Calculated properties

Formula	Space group	System	Theory	Atomic volume [Å³/atom]	expt.
KF₃	#166	-	r²SCAN+rVV10	14	-
Sc₅NiSi₄	#15	-	GGA-PBE	18	-
Cs₃BP₂	#15	-	r²SCAN	39	volume 36.78 Å³/atom (diffraction)
Lu₂Hf₂O₇	#115	-	r²SCAN+rVV10	12	-
Y₂Cu₃Zn₁₄	#166	spin-restricted	r²SCAN	15	-
Ba₂Cd(CN)₆	#5	-	r²SCAN	21	-
La₂ZnSi₃	#187	-	r²SCAN	22	-
CsHg4Sb3	P4/mmm	-	r²SCAN	31	-
Mn₂TiWO₆	#146	-	r²SCAN	11	-
GdPt₄In	#216	-	r²SCAN	18	-
Mg4Au5Sn4	P-43m	-	GGA-PBE	22	-
Li₂SrMgF₆	#146	-	HSE	12	-
PaNiSi	#109	-	r²SCAN	18	-
RbTaF₆	#132	-	r²SCAN	18	-
KLa₂CuS₆	#15	-	r²SCAN	25	-
Fe(OH)2	P-3m1	-	r²SCAN+U+rVV10	8	Fe(OH)2 (Cmcm): volume 7.45 Å³/atom (diffraction)
CaNi₂Si₃	#139	-	r²SCAN	15	-
Li₃NiH₆	#166	-	r²SCAN	8	-
LuCuTe2	P2/m	-	r²SCAN	27	-
Sr₂Ta₂O₇	#63	-	HSE	14	Sr2Ta2O7 (Cmc21): volume 13.84 Å³/atom (diffraction)
Fe₂GeSe₄	#31	-	r²SCAN	24	-
MnPdPt	#123	-	r²SCAN	15	-
TlVCl₂F	#63	-	r²SCAN+rVV10	22	-
NaAlF₄	#63	-	r²SCAN	12	volume 11.84 Å³/atom (diffraction)